RPBE predicts that ICl (No. 14) (remark: it relaxed far from the starting structure) has a cell length a of 13.547 Å, a b-axis length of 6.382 Å, a lattice constant c of 12.136 Å and an angle β between lattice vectors a and c of 110.56 deg.
DFT-LDA gives cubic perovskite EuTiO3 a cell length a of 3.839 Å. As measured, it has a = 3.89 Å (cubic perovskite).
optB86b-vdW predicts that monoclinic Sr2CaWO6 has a cell length a of 5.756 Å, a b-axis length of 5.879 Å, a lattice constant c of 10.023 Å and an angle β between lattice vectors a and c of 125.21 deg. Measurements on Sr2CaWO6 (P21/c) find a = 5.77, b = 5.854 Å (powder X-ray diffraction, on the paper's own axes).
GGA-PBE predicts that BaSrTi2O6 (Fm-3m) has a cell length a of 7.957 Å.